Simulation summary

orthorhombic Cs2AgSb (Cmcm) | r2SCAN meta-GGA | volume: 42.5 Å³/atom
tetragonal ordered GaSb0.5As0.5 (I-42d) | r²SCAN+rVV10 | volume: 25.3 Å³/atom
cubic ScRh2Be (Fm-3m) | r2SCAN meta-GGA | volume: 13.7 Å³/atom
NaBTeO5 (P-1) | r2SCAN meta-GGA | volume: 10.1 Å³/atom
KCrF3 (C2/m) | GGA-PBE | volume: 15.3 Å³/atom; vs experiment: volume 14.55 Å³/atom (diffraction)
tetragonal KNaLi2O2 (P4/nmm) | r2SCAN meta-GGA | volume: 11.5 Å³/atom
monoclinic CsCu2AuTe2 (C2/m) | r²SCAN+rVV10 | volume: 26.6 Å³/atom
triclinic KHP2O6 (P1) | r2SCAN meta-GGA | volume: 13.9 Å³/atom